DFT results

According to HSE, SnGa2Tc [P4_2/mnm, tetragonal] has a calculated bandgap of 0.64 eV. At the HSE level, Ir2YO6 [P-31m, trigonal] shows a calculated bandgap of 0.81 eV. According to HSE, Cu9Cd3SnSb3S13 [R3] has a calculated bandgap of 2.05 eV. At the HSE level, SnBeRb2Te4 [Fddd, orthorhombic] shows a calculated bandgap of 1.59 eV. According to r²SCAN+rVV10, MgRb2I2Cl2 [I4/mmm, tetragonal] has a calculated bandgap of 4.22 eV. At the DD-RSH-CAM level, B1 MgO shows a calculated bandgap of 8.57 eV. Measurements on it find a band gap of 7.8 eV. According to HSE, NdNO5H2 [P-1, triclinic] (remark: 4f levels left out) has a calculated bandgap of 5.44 eV. According to HSE, Be8GeSi2As2Se7 [Pmn21] has a calculated bandgap of 1.45 eV.